* Ni₂TiGe (P6₃/mmc): r²SCAN volume-normalized absorption cross section of a small nanosphere in water (400–700 nm) 8.5 μm²/μm³, volume-normalized absorption cross section of a small nanosphere in water (700–1350 nm) 4.3 μm²/μm³
* MgV₄Se₈ (C2/m): r²SCAN average Bader volume of Mg 6.0 Å3, average Bader volume of V 10.1 Å3, average Bader volume of Se 28.6 Å3
* Mg₄PdPt₅ (Pmmm): r²SCAN ε″ (interband, 3 eV) 10, ε″ (interband, 5 eV) 5.7
* Y6As2TeSe3 (C2/m): r2SCAN+rVV10 real permittivity ε′ at 633 nm -0.08, dielectric loss factor ε″ at 633 nm wavelength 2.0
* LaPdAu (P-62m): r²SCAN stiffness matrix element C11 130 GPa, stiffness matrix element C12 79.5 GPa, stiffness matrix element C13 77.2 GPa, stiffness matrix element C33 106 GPa, stiffness matrix element C44 31.1 GPa
* Na2LiIrCl6 (R3): r²SCAN effective mass of holes in the a–b plane 5.3 m₀, c-axis hole effective mass 7.1 m₀
* Cs3Fe2Cl9 (P63/mmc): r2SCAN+U+rVV10 stiffness matrix element C11 31.0 GPa, stiffness matrix element C12 12.0 GPa, stiffness matrix element C13 7.8 GPa, stiffness matrix element C33 33.7 GPa, stiffness matrix element C44 7.9 GPa
* CeGa₂ (P6/mmm): r²SCAN volume dependence of the magnetic moment, ∂ln m/∂ln V 1.17, bulk modulus 64.7 GPa [observed: bulk modulus = 72 GPa (powder, high-pressure X-ray diffraction)]
* C₆H₁₂N₆O₁₀Zn (P-1): r2SCAN + SOC r2SCAN band gap with spin-orbit coupling 2.73 eV
* Y₃Pd₄Zn₂ (C2/m): r²SCAN ε″ (interband, 3 eV) 10, ε″ (interband, 5 eV) 5.0
* Y₂Cu₇ (R-3m): r²SCAN Y 4d PDOS at EF (states/eV/Y atom) 1.22, Cu 3d PDOS at EF (states/eV/Cu atom) 0.15
* Nb₁₄WSb (Cmmm), Sb-121 Moessbauer spectrometry: r²SCAN isomeric shift of Sb referred to InSb 2.79 mm/s, nuclear quadrupole coupling constant of antimony -3.20 mm/s, principal component of the electric field gradient at the antimony site 7.29 ×10²¹ V/m², asymmetry parameter of the electric field gradient at Sb 0.89